Computed values

As measured, unstrained BV (Cmcm) has a band gap of 0 eV (metallic, no gap). With PBEsol, we obtain for CrB-type BV in No. 63 (uniaxial strain ε = -1.6% along [010]) a theoretical band gap Eg of 0.0 eV.
With ωB97X, we obtain for GeSi₆Sn in No. 25 (at a pressure of 4 GPa) a theoretical band gap Eg of 5.1 eV.
In experiments on Bi2MgO6 (P42/mnm), the band gap is 1.8 eV (approximate, n-type conducting). With r²SCAN, we obtain for Bi₂MgO₆ in No. 162 a theoretical band gap Eg of 0.8 eV.
With HSE06, we obtain for BrHSeTl₂ in No. 11 a theoretical band gap Eg of 2.2 eV.
With optB88-vdW, we obtain for Al₄As₂InSb₃ in No. 8 (uniaxial strain ε = +1% along [010]) a theoretical band gap Eg of 0.9 eV.
In experiments on unstrained OPb (orthorhombic, Pbcm), the band gap is 2.67 eV (300 K, indirect). Calculations on beta-OPb in No. 57 (+1% (100) biaxial strain, out-of-plane dimension fixed) with GLLB-SC yield a theoretical band gap Eg of 3.9 eV.
Calculations on MoNV in No. 74 (at the lattice parameters of TiMoN) with HSEsol yield a theoretical band gap Eg of 0.0 eV.
Calculations on BrF₂Na in No. 194 (at the lattice parameters of NaClF₂) with PBEsol yield a theoretical band gap Eg of 1.6 eV.
With MS2, we obtain for TiMoAl in P63/mmc (on the lattice of TiNbAl) a theoretical band gap Eg of 0.0 eV.
With HSE06, we obtain for AgCl₄Cs₅ in No. 139 a theoretical band gap Eg of 1.9 eV.
Calculations on Au3In in Pmmn (at 9 GPa) with HSE06 yield a theoretical band gap Eg of 0.0 eV.
With PBEsol0, we obtain for MgSTe₃Zn₃ in No. 38 a theoretical band gap Eg of 2.0 eV.
Calculations on Hg₃Mg₅S₈ in No. 156 with TPSS yield a theoretical band gap Eg of 0.9 eV.
Calculations on FeIr₄ in No. 166 with PBEsol yield a theoretical band gap Eg of 0.0 eV.
As measured, YGa2 (C32, P6/mmm) has a band gap of 0 eV (a metal, no gap). Calculations on YGa2 in Cmcm with r²SCAN yield a theoretical band gap Eg of 0.0 eV.
In the lab, unstrained S2Sn (P-3m1) shows an optical gap of 2.29 eV (300 K, piezoreflectance). With LDA, we obtain for 2H-S₂Sn ((101̄0) plane strained biaxially by -0.8%) a theoretical band gap Eg of 1.0 eV.
Calculations on VW in No. 129 with optPBE-vdW yield a theoretical band gap Eg of 0.0 eV.
Calculations on GeO₈SiSn₂ in No. 44 with LDA yield a theoretical band gap Eg of 1.6 eV.
When AsNaS2 (P21/c) is measured, the band gap is 2.23 eV. Calculations on AsNaS₂ in No. 6 with B1WC yield a theoretical band gap Eg of 1.1 eV.
With r²SCAN, we obtain for I₃InNa₂ in No. 71 a theoretical band gap Eg of 2.6 eV.
With HSE06, we obtain for BiO₄Sb in No. 88 (at the lattice parameters of BiVO₄) a theoretical band gap Eg of 3.8 eV.
Calculations on BaPdO3 in P63/mmc with evGW@r²SCAN yield a theoretical band gap Eg of 3.7 eV.
Calculations on Br₂CaCl₄CsIn in No. 5 with DD-r²SCANH yield a theoretical band gap Eg of 6.7 eV.
With sX-LDA, we obtain for Mg₂Pd₃Sc in No. 123 (uniaxial strain ε = -1.5% along [110]) a theoretical band gap Eg of 0.0 eV.